Computed values

In experiments on Ca3Co2O6 (R-3c), the band gap is 1.35 eV (film, UV-visible absorption). HSE06 predicts that Ca3Co2O6 (calcium cobalt oxide) (#167) has a calculated direct band gap of 2.43 eV.
HSE06 predicts that Al3F11 (aluminum fluoride) (#12) has a calculated direct band gap of 6.94 eV.
HSE06 predicts that B2ONH (#12) has a calculated direct band gap of 6.49 eV.
r2SCAN predicts that SnGeO3 (P-31c) has a calculated direct band gap of 3.47 eV.
HSE06 gives Li2Ca2SbAs (Pmc21) a calculated direct band gap of 1.55 eV and a bandgap calculated with spin–orbit coupling (SOC) of 1.42 eV.
HSE06 gives InGa2Se3 (indium gallium selenide) (#162) a calculated direct band gap of 1.08 eV and a bandgap calculated with spin–orbit coupling (SOC) of 1.05 eV.
r²SCANh predicts that Ba2Pa2O7 (barium protactinium oxide) (#227) has a calculated direct band gap of 2.37 eV, a mass density of 7.25 g cm⁻³ and a formation energy ΔEcp relative to the most competing phases of 51 meV atom⁻¹.
HSE06 gives CaHf3O7 (calcium hafnium oxide) (#166) a calculated direct band gap of 4.77 eV and a bandgap calculated with spin–orbit coupling (SOC) of 4.74 eV.
HSE06 gives chalcopyrite ZnSnN2 (#122) a calculated direct band gap of 1.18 eV and a bandgap calculated with spin–orbit coupling (SOC) of 1.18 eV.
r²SCAN0 predicts that BaMgH3F (#62) has a calculated direct band gap of 5.24 eV, a mass density of 3.20 g cm⁻³ and a formation energy ΔEcp relative to the most competing phases of 134 meV atom⁻¹.
r²SCANh gives K4CuCl5 (potassium copper chloride) (#12) a calculated direct band gap of 4.50 eV, a mass density of 2.17 g cm⁻³ and a formation energy ΔEcp relative to the most competing phases of 24 meV atom⁻¹.
HSE06 gives GaAsSe (#166) a calculated direct band gap of 1.28 eV and a bandgap calculated with spin–orbit coupling (SOC) of 1.25 eV.
HSE06 predicts that SrLaMgPN4 (#82) has a calculated direct band gap of 3.86 eV, a bandgap calculated with spin–orbit coupling (SOC) of 3.57 eV, a mass density of 4.99 g cm⁻³ and a formation energy ΔEcp relative to the most competing phases of 95 meV atom⁻¹.
HSE06 gives Y4N2Te3 (#52) a calculated direct band gap of 2.33 eV and a bandgap calculated with spin–orbit coupling (SOC) of 2.13 eV.
r2SCAN predicts that Li3Ba3CaLuHfO9 (C2221) has a calculated direct band gap of 3.59 eV.
HSE06 gives Ni6Al2O9 (R-3) a calculated direct band gap of 5.06 eV and a mass density of 5.87 g cm⁻³.